Computed values

Crystal & Symmetry & System & experiment & Functional & Result \\
\hline
Al$_7$Mn$_4$ & I4/mmm & (001) face, slab: large & - & learned potential, on a structure that it relaxed and DFT didn't & adsorption energy of H by a learned potential, on a structure that it relaxed and DFT didn't 0.09 eV; adsorption energy of N by a learned potential, on a structure that it relaxed and DFT didn't -0.97 eV; adsorption energy of H less that of N by a learned potential, on a structure that it relaxed and DFT didn't 1.05 eV \\
VCuLiO$_4$ & Imma & - & optical gap = 2.15 eV (single crystal, along b, ellipsometry on cooling) & HSE06 & theoretical least direct gap 3.46 eV \\
Sr$_2$Sb$_2$O$_7$ & Fd$\bar{3}$m & - & - & GGA-PBEsol & formation energy -2.12 eV/atom \\
AlTa$_7$ & Im$\bar{3}$m & - & - & GGA-PBEsol & density 15.45 g/cm³; energy above competing phases 51 meV/atom; states at Fermi level 1.03 per eV per atom \\
Y$_2$O$_2$Se & P$\bar{3}$m1 & (01$\bar{1}$1) face & - & r²SCAN & surface energy 0.70 J/m2 \\
WYYbLiO$_6$ & P2$_1$ & - & - & r²SCAN & formation energy -3.04 eV/atom \\
PbPt$_8$ & I4/mmm & (411) face & - & r²SCAN & work function 5.08 eV \\
Al$_7$LiO$_2$N$_6$ & P2/m & - & - & r²SCAN & shear modulus 99 GPa; Young's modulus 249 GPa \\
CsC9 & C2/m & - & - & r²SCAN & magnetic moment 0.00 μB/atom \\
Zn$_3$HgTe$_4$ & Pmc2$_1$ & - & - & r2SCAN+rVV10 & volume 29.6 Å³/atom \\
TaSiSb & P4/nmm & - & - & vdW-DF-cx & density 10.16 g/cm³; states at Fermi level 0.23 per eV per atom \\
BaSiF6 & R-3m & - & - & HSE06 & theoretical least direct gap 10.17 eV; theoretical band gap with spin-orbit coupling 10.17 eV \\